{"formula": "Au overlayer on Pt(111)", "xc": "RPBE", "lowest exchange energy with the second layer [eV]": 0.32, "height of OH above the scaling line [eV]": 0.06, "dissolution potential [V]": 1.60}
{"formula": "LiAg2I3", "sg": "#44", "xc": "r²SCAN+rVV10", "density [g/cm³]": 4.97, "energy above competing phases [meV/atom]": 17, "cohesive energy [eV/atom]": 2.67}
{"formula": "BaSbO2Cl", "sg": "P4/nmm", "xc": "r²SCAN+rVV10", "volume [Å³ per atom]": 19.8, "expt.": "BaSbO2Cl (Cmcm): volume 20.63 Å³/atom (diffraction)"}
{"formula": "BaAcAl4", "sg": "#191", "xc": "r²SCAN", "volume [Å³ per atom]": 29.9}
{"formula": "Pd overlayer on Ru(0001)", "xc": "VASP (RPBE)", "d-band centre [eV]": -2.08, "lowest exchange energy with the second layer [eV]": 1.00, "height of OH above the scaling line [eV]": -0.06, "overpotential of oxygen reduction [V]": 0.789, "overpotential of hydrogen evolution [V]": 0.01}
{"formula": "BaRh2Sb2", "sg": "#139", "xc": "r²SCAN+rVV10", "density [g/cm³]": 7.96, "states at Fermi level [per eV per atom]": 0.677}
{"formula": "H/OH-modified Si(111) (θ_H = 2/3, θ_OH = 1/3)", "xc": "GGA-PBEsol", "remark": "counted from the hydrogen-terminated face", "added surface stress [N/m]": 0.0271}
{"formula": "(112)-oriented ScRh2Ge surface", "sg": "#139", "xc": "RPBE", "adsorption energy of CH3 by RPBE [eV]": 0.90, "adsorption energy of C by RPBE [eV]": 2.86, "adsorption energy of C less that of CH3 by RPBE [eV]": 1.96}
{"formula": "TcCoAl4", "sg": "#180", "xc": "r²SCAN", "density [g/cm³]": 5.44, "cohesive energy [eV/atom]": 4.67}
{"formula": "Li2TlCl3", "sg": "Immm", "case": "(010) surface", "xc": "r²SCAN+rVV10", "surface energy [J/m²]": 0.25}
{"formula": "Pb2Al2O5", "sg": "#46", "xc": "HSE06", "calculated least direct gap [eV]": 1.66}
{"formula": "CsAu3Sn4", "sg": "#164", "xc": "GGA-PBE", "calculated band gap [eV]": 0.00}
{"formula": "CdPt3O6", "sg": "#65", "xc": "r²SCAN", "energy of formation [eV per atom]": -0.84}
{"formula": "Cr2Te2BrCl", "sg": "Pmm2", "xc": "r²SCAN+rVV10", "energy of formation [eV per atom]": -0.81}
{"formula": "Li2MgCl4", "sg": "#74", "xc": "r²SCAN", "net moment [μB per atom]": 0.00}
{"formula": "Si: silicon with 2 C, 1 Ge and 1 H added, and 1 Si removed, in charge state −1, structure 1acbba", "xc": "Our DFT code (PBEsol)", "energy from the start [eV]": -0.02}